crystal & symmetry & system & method & remark & result & expt. \\
\hline
SnTaTi$_2$ & Cmcm & - & r2SCAN+SOC & - & volume 18 Å³/atom & - \\
AlGaSSe$_2$ & Cc & -1.5% biaxial strain in the (001) plane & OFR2 & - & energy relative to the unstrained cell 4.006 meV/atom; mean in-plane stress, positive in tension -1.484 GPa & - \\
ZnAg$_2$SiS$_4$ & I-4 & - & PBEsol & - & formation energy -0.5 eV/atom & - \\
W$_3$V$_2$CN$_4$ & P3m1 & - & PBEsol & - & formation energy -0.8 eV/atom & - \\
Al$_2$GaScN$_4$ & P-42m & -4.5% uniaxial strain along [001] & PBEsol & - & energy relative to the unstrained cell 8.181 meV/atom; uniaxial stress, positive in tension -4.421 GPa & - \\
SnGaCo & F-43m & - & SevenNet-l3i5 (machine-learned potential) & - & bulk modulus 98 GPa & - \\
CrTe$_2$ & Pa-3 & - & LDA & doubtful: it includes the strain energy of another functional's geometry & formation energy 0.1 eV/atom & - \\
PtCs$_2$Cl$_2$Br$_2$ & Pmm2 & - & r2SCAN & - & volume 40 Å³/atom & - \\
Au$_9$Pt$_2$Ni & C2/m & +1.5% biaxial strain in the (001) plane & r2SCAN & - & volume 17 Å³/atom & - \\
Mg3AlGaSe6 & R3m & - & OFR2 & - & calculated smallest direct gap 0.206 eV & - \\
CuCNO & P6$_3$mc & - & r2SCAN & doubtful: two programs disagree under PBEsol & lowest optical phonon at the zone centre (negative if imaginary) -95.17 cm⁻¹ & - \\
Zn$_2$Pd$_4$La & I4/mmm & - & PET-OMat-S (machine-learned potential) & - & shear modulus (Hill average) 27.62 GPa; Young's modulus (Hill average) 76.39 GPa; elastic constant C11 152.2 GPa; elastic constant C12 108.2 GPa; elastic constant C13 75.44 GPa; elastic constant C33 160.6 GPa & - \\
MgH$_4$O$_2$BrCl & Cm & - & PBEsol & - & volume 15 Å³/atom & - \\
Zn$_7$SeS$_5$Te & Cm & - & PET-OMAD-S (machine-learned potential) & - & formation energy -0.7 eV/atom & - \\
Ti4TaWAl6 & C2/m & - & PBEsol & - & density of states within about 0.4 eV of the Fermi level 0.680 states/eV per atom & - \\
mazorite (Ba$_3$P$_2$O$_8$) & - & - & r2SCAN & without LO-TO splitting & highest zone-center phonon 1045 cm-1 & highest zone-centre phonon 1043 cm⁻¹ (powder, Raman) \\